DFT results

Q: What does Boltzmann equation in r2SCAN, with Y's mass set to 24.3 give for YGaTeO6 (No. 163) (temperature: 300, mass of: Y, mass: 24.3)?
A: The coherence fraction κC/(κP + κC) at 300 K from r2SCAN BTE calculations with one element's mass modified is 4.44 %, the relative weight of four-phonon processes in the scattering of heat-conducting phonons at 300 K after changing the mass of one atomic species (r2SCAN Boltzmann transport) is 2.1 %, the phonon MFP at 50% κL accumulation at 300 K from the r2SCAN BTE with the atomic mass of one element modified is 59.2 nm, the lattice thermal conductivity along the a axis at 300 K from the Boltzmann transport equation in r2SCAN with the atomic mass of one element changed is 13.60 W/mK, the b-direction κph at 300 K from the Peierls–Boltzmann equation at the r²SCAN level, with one element assigned a different atomic mass is 13.60 W/mK and the lattice thermal conductivity along the c axis at 300 K (BTE, r2SCAN, one element's mass modified) is 9.61 W/mK.

Q: What does r²SCAN give for orthorhombic ZnSnN2 (Pna21)?
A: The density ρ is 6.54 g cm⁻³, the energy relative to competing phases is -71 meV atom⁻¹ and the atomization energy per atom is 3.67 eV/atom.

Task: estimate the r2SCAN, Reuss's bound at 300 K result for Cs2Li2TiO4 (No. 2).
Answer: r2SCAN Reuss-averaged bulk modulus at 300 K 33.2 GPa

Q: What does Boltzmann equation in r2SCAN give for LuAgSe2 (No. 19)?
A: The Wigner coherence term as a fraction of the total lattice thermal conductivity at 300 K (r2SCAN, Boltzmann transport) is 26.14 %, the lattice thermal conductivity anisotropy ratio κ_max/κ_min at 300 K (BTE, r2SCAN) is 1.15, the 300 K lattice thermal conductivity (LTC) in the lowest-κ direction from r2SCAN Boltzmann transport calculations is 0.76 W/mK, the mean fractional phonon linewidth at T = 300 K from r²SCAN Boltzmann transport calculations is 5.88 % and the directionally averaged lattice thermal conductivity κL at 300 K from the r2SCAN phonon BTE is 0.83 W/mK.

Task: estimate the r2SCAN+U result for Mn7SiO12 (I41/acd).
Answer: thermal-conductivity-weighted median phonon mean free path Λ50 at 300 K (Boltzmann transport, r2SCAN with Hubbard U) 25.9 nm and relative weight of four-phonon processes in the scattering of heat-conducting phonons at 300 K (r2SCAN+U Boltzmann transport) 10.0 %

Task: estimate the a photodiode's simulation (drift-diffusion, with HSE06's gap and AMSET on r2SCAN's bands) result for NaAsS2 (P21/c).
Answer: bandwidth-efficiency product (BEP) 0.00 GHz and QE at 670 nm 0.00 %

Task: estimate the HSE06 result for SrTeO3 (P21/c).
Answer: calculated band gap 5.09 eV

Task: estimate the HSE06, on the structure from r2SCAN+U, of the electrons alone, at long wavelengths result for perovskite CaMoO3.
Answer: optical anisotropy Δn 0.146 and refractive index n 2.573

When AlF3 (R-3c) is measured, the bulk modulus is 53.06 GPa (powder, 295 K, diamond-anvil X-ray diffraction).
Task: estimate the r2SCAN+rVV10 result for cubic AlF3.
Answer: bulk elastic modulus 139 GPa

Q: What does r²SCAN give for the (010) surface of Pb3GeO8 (Immm)?
A: The electron work function is 7.50 eV.

Task: estimate the r²SCAN result for Sc3InN2 (P63/mmc).
Answer: photon-energy span of the hyperbolic band 0.52 eV, chroma C* 19, color coordinate L* 74.8, a* (redness/greenness) -1, b* component in CIE L*a*b* color space 19 and plasma energy (minimum over polarisation directions) 1.19 eV

Q: What does r²SCAN give for Cu3Au-type MgPt3?
A: The density ρ is 16.72 g cm⁻³, the energy relative to competing phases is -45 meV atom⁻¹, the atomization energy per atom is 5.30 eV/atom and the N(EF) is 0.95 per eV per atom.